Simulation summary

When KLiZn₃O₄ [Cm] (+1% isotropic strain within the (001) plane) is calculated with HSE06, the computed VBM–CBM gap is 3.33 eV.
We ran PET-MAD-S 1.6 (machine-learned potential) on CsCuF₆ [R3̄] and found that its atomic volume is 16.7 A^3/atom.
When MgVCl₆ [R3̄] is calculated with PBEsol, the magnetization M is 0.12 Bohr magnetons per atom.
When Na₃BrI₂ [Cm] is calculated with PBEsol, the atomic volume is 40.4 A^3/atom.
When Li₅HCl₄ [I4/mmm] is calculated with PBE0, the computed VBM–CBM gap is 6.57 eV.
When RuCoNiAl3 [P-3m1] (P-3m1 order with 0% unlike pairs) is calculated with r²SCAN, the theoretical density is 6.851 g cm⁻³, the average nearest-neighbor distance is 2.452 Å, the a-axis length is 4.092 Å and the unit-cell parameter c is 10.01 Å.
We ran r²SCAN on Au₄In₃Sn₃Sb₂ [R3m] (-0.5% isotropic strain within the (0001) plane) and found that its a-axis length is 4.629 Å, its unit-cell parameter c is 48.54 Å, its theoretical density is 9.577 g cm⁻³, its average nearest-neighbor distance is 2.864 Å, its minimum distance from In to its nearest neighbors is 2.827 Å and its maximum distance from In to its first-shell neighbors is 3.445 Å.
We ran LDA on B2 TiRu [Pm3̄m] ([111] axis strained uniaxially by +1.5%) and found that its atomic volume is 13.9 A^3/atom. In the lab, unstrained TiRu (Pm-3m) shows a volume of 14.47 Å³/atom (diffraction).
When ordered In₀.₄Ga₀.₆P₀.₈Sb₀.₂ [Cm] is calculated with PET-MAD-S 1.6 (machine-learned potential), the Hill shear modulus is 37.64 GPa, the E_VRH is 94.86 GPa, the Hill-averaged Poisson ratio is 0.260, the empirically estimated Vickers hardness is 5.684 GPa, the vL (polycrystal) is 4.933 km s⁻¹ and the transverse sound velocity vt of the polycrystalline aggregate is 2.809 km s⁻¹.
When NbNi₈ [I4/mmm] (+1.5% isotropic strain within the (100) plane) is calculated with SevenNet-l3i5 (machine-learned potential), the E(ε) − E(0) is 4.843 meV atom⁻¹ and the mean in-plane stress (negative in compression) is 4.474 GPa.
When Hf₂VSi₂ [P4/mbm] is calculated with SCAN+rVV10 (remark: doubtful: it includes the strain energy of another functional's geometry), the ΔEf is -0.74 eV/atom.
We ran HSE06+D3(BJ) on C₆H₈N₂O₂ [P2₁/c] and found that its atomic volume is 8.7 A^3/atom. When it is measured, the volume is 9.13 Å³/atom (100 K, diffraction).
We ran PET-OMAD-S (machine-learned potential) on InGaAl₂BP₅ [Cm] and found that its Hill shear modulus is 46.99 GPa, its E_VRH is 119.2 GPa, its Hill-averaged Poisson ratio is 0.268, its empirically estimated Vickers hardness is 7.096 GPa, its vL (polycrystal) is 6.503 km s⁻¹ and its transverse sound velocity vt of the polycrystalline aggregate is 3.660 km s⁻¹.
We ran PBEsol on Ba₅Sb₂OSe [P4/mmm] and found that its Debye temperature from elastic wave velocities is 202.2 K.
When Sc₃CoGa₃Ge₂ [P6̄2m] ([11̄00] axis strained uniaxially by +1.5%) is calculated with LDA, the computed VBM–CBM gap is 0.00 eV.
When Sc3As2Se [C2/c] is calculated with r²SCAN, the atomic volume is 20.5 A^3/atom.